First-principles data

## monoclinic SnSSe (C2/m, monoclinic)
PBE+D3(BJ) results
theoretical bandgap energy: 0.70 eV
experimental value: SnSSe (alloy, P-3m1): band gap 1.59 eV (nanostructure, diffuse reflectance)

## cubic RuO2 (110) surface (Pa-3, cubic), thickness t = 6.8 Å
GGA-PBE results
remark: doubtful: it includes the strain energy of another functional's geometry
surface energy γ: 1.56 J m-2

## hexagonal ordered Ta0.5Nb0.5C (P-6m2, hexagonal), B_C (next to 6 Ta), 1 in every 16 substituted
GGA-PBE results
unit-cell parameter a: 3.150 Å
cell length c: 10.76 Å
average of the 6 shortest interatomic distances from the doping site: 2.339 Å
relative variation of the volume per atom: 0.629 %

## rhombohedral TiNbC2 (10-10) surface (R-3m, rhombohedral), thickness t = 5.4 Å
PET-MAD-S 1.6 (machine-learned potential) results
surface energy γ: 3.89 J m-2

## hexagonal MgPb3 (11-20) surface (P-6m2, hexagonal), thickness t = 3.5 Å
GGA-PBE results
mean nearest-neighbor separation: 3.194 Å
distance between the top and bottom atomic planes of the slab: 1.702 Å
minimum distance between any two atoms: 3.068 Å

## monoclinic ordered In0.5Al0.5P0.5As0.5 (Pm, monoclinic), In_As× (site 2 of 3), 24-atom cell, μ_i = μ_i(pure element)
r²SCAN results
remark: doubtful: it includes the strain energy of another functional's geometry
formation enthalpy: 2.92 eV

## trigonal ordered Hf0.5Ti0.5Se2 (P-3m1, trigonal), H_i×, 24-atom cell, μ_i = μ_i(pure element)
LDA results
remark: doubtful: it includes the strain energy of another functional's geometry
formation enthalpy: 0.18 eV

## cubic YB6 (Pm-3m, cubic), Lu_Y, 1 in every 8 substituted
r²SCAN results
unit-cell parameter a: 4.089 Å
average of the 24 shortest interatomic distances from the doping site: 3.007 Å
relative variation of the volume per atom: -0.072 %

## rhombohedral InCu3O2 (R-3m, rhombohedral)
r²SCAN results
average DOS within approximately ±0.4 eV of the Fermi level: 0.090 states/eV per atom

## InGaAs2 (P3m1), Al substituting for Ga, under -1.5% of biaxial strain in the (0001) plane, 1 in 9
rev-vdW-DF2 results
remark: doubtful: it includes the strain energy of another functional's geometry
substitution energy E_sub: -0.42 eV

## Ti3MoSi3Ge (Pmm2), Ga substituting for Si (site 3 of 3), under -2.4% of biaxial strain in the (001) plane (on the ordered crystal's own axes), 16.7% Ga
r²SCAN results
average DOS within approximately ±0.4 eV of the Fermi level: 0.580 states/eV per atom

## YTaO4 (I-4m2)
GGA-PBE results
unit-cell parameter a: 4.017 Å
cell length c: 11.15 Å
crystal density: 6.162 g/cm³
mean nearest-neighbor separation: 2.028 Å
minimum distance between any two atoms: 1.982 Å
experimental value: YTaO4 (phase not stated): density 7.5 g/cm³ (Nb-activated phosphor)

## hexagonal AlZn3 (P63/mmc, hexagonal)
r²SCAN results
remark: doubtful: it includes the strain energy of another functional's geometry
mixing enthalpy (reference states: Al and Zn, both in space group P63/mmc): 58.09 meV per atom

## trigonal Nb2WCN2 (P3m1, trigonal)
GGA-PBE results
unit-cell parameter a: 2.949 Å
cell length c: 8.643 Å

## hexagonal TiCrP (10-10) surface (P-62m, hexagonal), thickness t = 22.2 Å
GGA-PBE results
remark: doubtful
mean nearest-neighbor separation: 2.399 Å
distance between the top and bottom atomic planes of the slab: 20.80 Å
minimum distance between any two atoms: 2.275 Å

## monoclinic PtNiSiGe (001) surface (P21, monoclinic), thickness t = 14.1 Å
LDA results
theoretical bandgap energy: 0.00 eV

## orthorhombic Co3NiSi8 (Fmmm, orthorhombic)
GGA-PBE results
unit-cell parameter a: 7.585 Å
b lattice parameter: 7.604 Å
cell length c: 10.73 Å

## delta-Ni2Si (010) surface, thickness t = 5.6 Å
MACE-MPA-0 (machine-learned potential) results
surface energy γ: 2.12 J m-2

## monoclinic In2GaAs2Sb (Cm, monoclinic)
GGA-PBEsol results
ΔH_f: -0.16 eV/atom

## rhombohedral BiSbTe3 (R3m, rhombohedral), 2D form, 3-layer
SevenNet-0+D3(BJ) (machine-learned potential) results
energy of cleavage: 0.44 J m-2

## HfMoN2 (P-6m2), (11-20) surface, 5.9 Å film
r²SCAN results
mean nearest-neighbor separation: 2.089 Å
distance between the top and bottom atomic planes of the slab: 4.560 Å
minimum distance between any two atoms: 2.014 Å

## monoclinic ZrSnS4 (P2/m, monoclinic), 2D form, 1-layer slab
PBE+D3(BJ) results
ΔH_f: -0.94 eV/atom

## C15 HfZn2 (Fd-3m), Sc substituting for Hf, 1 in 8
GGA-PBEsol results
remark: doubtful
average DOS within approximately ±0.4 eV of the Fermi level: 0.906 states/eV per atom

## trigonal Sc2Ge2S5 (P-3m1, trigonal)
rev-vdW-DF2 results
theoretical bandgap energy: 0.94 eV